First-principles data

Formula, Space group, Case, experiment, Method, Remark, Result
BiSbO2S2, Cmmm, -, -, PBE, doubtful, density of electronic states g(E) within roughly 0.2 eV on either side of the Fermi level 0.245 states/eV per atom
In3Au2Pd, "R3m, no. 160", +1% biaxial strain in the (0001) plane, -, PBE, -, density of electronic states g(E) within roughly 0.2 eV on either side of the Fermi level 0.410 states/eV per atom; mean in-plane stress (negative in compression) 0.902 GPa
CuCo, "P-6m2, no. 187", +0.75% biaxial strain in the (10-10) plane, -, r²SCAN, -, density of electronic states g(E) within roughly 0.2 eV on either side of the Fermi level 0.524 states/eV per atom; average v_F 5.310 10⁵ m/s; spin polarisation in the vicinity of the Fermi level -45.84 %; maximum local spin moment 1.872 μB
NiPtGeSi, "P21/m, no. 11", -1.5% uniaxial strain along [010], -, AM05, -, density of electronic states g(E) within roughly 0.2 eV on either side of the Fermi level 0.364 states/eV per atom; strain energy per atom 0.780 meV per atom; applied uniaxial stress (σ > 0 for tension) -1.308 GPa
Nb2TaSrO6, "Amm2, no. 38", -0.8% uniaxial strain along [001], -, PBE, -, density of electronic states g(E) within roughly 0.2 eV on either side of the Fermi level 0.307 states/eV per atom
NbMnAs2, "P-3m1, no. 164", on the lattice of MnNbSb2, -, PBEsol, -, density of electronic states g(E) within roughly 0.2 eV on either side of the Fermi level 0.431 states/eV per atom; average v_F 3.204 10⁵ m/s; spin polarisation in the vicinity of the Fermi level -7.42 %; maximum local spin moment 4.037 μB
orthorhombic PtSi, -, -1.2% biaxial strain in the (001) plane, -, r²SCAN, "doubtful: the k-mesh, or the interpolation on it, may be too coarse", density of electronic states g(E) within roughly 0.2 eV on either side of the Fermi level 0.213 states/eV per atom
InTlLi2, "F-43m, no. 216", -, -, AM05, -, density of electronic states g(E) within roughly 0.2 eV on either side of the Fermi level 0.227 states/eV per atom; average v_F 7.670 10⁵ m/s
cubic perovskite RuBaO3, -, -, -, PBE, doubtful, density of electronic states g(E) within roughly 0.2 eV on either side of the Fermi level 0.564 states/eV per atom; maximum local spin moment 1.027 μB
CdMgO2, "P4/mmm, no. 123", -, -, LDA+U, doubtful, density of electronic states g(E) within roughly 0.2 eV on either side of the Fermi level 0.043 states/eV per atom
TiHf2Se6, "P-3m1, no. 164", "+2.4% biaxial strain in the (11-20) plane, other dimensions held", -, PBEsol, doubtful, density of electronic states g(E) within roughly 0.2 eV on either side of the Fermi level 0.128 states/eV per atom
Nb5C2N3, R-3m, -, -, r²SCAN, doubtful, density of electronic states g(E) within roughly 0.2 eV on either side of the Fermi level 0.391 states/eV per atom
RuTiLa2O6, "P4/mmm, no. 123", at 8 GPa, -, LDA, -, density of electronic states g(E) within roughly 0.2 eV on either side of the Fermi level 0.287 states/eV per atom
Nb3TiN4, P-6m2, -2% biaxial strain in the (0001) plane, -, PBE, -, density of electronic states g(E) within roughly 0.2 eV on either side of the Fermi level 0.334 states/eV per atom; strain energy per atom 19.53 meV per atom; mean in-plane stress (negative in compression) -14.98 GPa
MnRh, Pm-3m, +2% biaxial strain in the (001) plane, "unstrained MnRh (tetragonal CuAu (L1_0) type, P4/mmm): ordered moment 2.3 μB (for Mn, 77 K, neutron diffraction)", PBEsol, -, density of electronic states g(E) within roughly 0.2 eV on either side of the Fermi level 0.819 states/eV per atom; spin polarisation in the vicinity of the Fermi level 77.37 %; maximum local spin moment 3.416 μB; strain energy per atom 8.282 meV per atom; mean in-plane stress (negative in compression) 4.942 GPa
Gd2CuO4, I4/mmm, -, -, PW91, doubtful, density of electronic states g(E) within roughly 0.2 eV on either side of the Fermi level 0.105 states/eV per atom; spin polarisation in the vicinity of the Fermi level 9.67 %
Ag2Li, "Fd-3m, no. 227", +2% biaxial strain in the (001) plane, -, AM05, -, density of electronic states g(E) within roughly 0.2 eV on either side of the Fermi level 0.314 states/eV per atom
Si5C3Ge2, "I-4m2, no. 119", -1.5% biaxial strain in the (001) plane, -, GFN1-xTB (tight binding), -, density of electronic states g(E) within roughly 0.2 eV on either side of the Fermi level 0.145 states/eV per atom
InAuZnO4, "R3m, no. 160", on the lattice of ZnAuGaO4, -, PBEsol, -, density of electronic states g(E) within roughly 0.2 eV on either side of the Fermi level 0.231 states/eV per atom
Fe, "Fm-3m, no. 225", -, -, revPBE, doubtful, density of electronic states g(E) within roughly 0.2 eV on either side of the Fermi level 1.608 states/eV per atom; average v_F 3.761 10⁵ m/s
NiCo3Fe4, "Pmm2, no. 25", -, -, PBE, -, density of electronic states g(E) within roughly 0.2 eV on either side of the Fermi level 0.970 states/eV per atom; spin polarisation in the vicinity of the Fermi level -62.43 %; maximum local spin moment 2.567 μB
TaNbCN, P4/mmm, -, -, LDA, -, density of electronic states g(E) within roughly 0.2 eV on either side of the Fermi level 0.394 states/eV per atom; average v_F 8.460 10⁵ m/s
TiGeS2Se2, -, "sheet, on the lattice of SnGeS2Se2", -, PBEsol, doubtful, density of electronic states g(E) within roughly 0.2 eV on either side of the Fermi level 0.318 states/eV per atom
TiNiLa2O6, "P4/mmm, no. 123", -, "TiNiLa2O6 (P21/c): ordered moment 2.05 μB (for Ni, 1.5 K, neutron powder diffraction)", PBEsol, -, density of electronic states g(E) within roughly 0.2 eV on either side of the Fermi level 0.202 states/eV per atom; maximum local spin moment 0.065 μB; spin polarisation in the vicinity of the Fermi level 5.98 %